{"formula": "demicheleite-(I) (BiSI)", "xc": "HSE06 with spin-orbit coupling", "theoretical energy band gap [eV]": 1.7, "experiment": "band gap 1.63 eV (band-edge photoluminescence peak at room temperature)"}
{"formula": "TaRhSi", "sg": "#62", "xc": "DFT-r2SCAN", "G-modulus [GPa]": 131, "tensile modulus [GPa]": 336}